Calculated properties

r²SCAN run on Fe1 Ge1 Ti1 (Ima2), ISPIN = 1 finished: V/N = 13.4 A^3/atom
HSE06 run on Cl1 H2 I1 Sr2 (P4mm) finished: computed bandgap = 4.73 eV
the RPA on the volume (on r2SCAN's orbitals) run on Ti5Te4 (I4/m) finished: equilibrium volume V_0 within the random phase approximation (RPA) = 21.62 A^3/atom [experiment: volume = 21.65 Å³/atom (diffraction)]
r²SCAN run on LiAlO2 (Pna21) finished: computed bandgap = 5.83 eV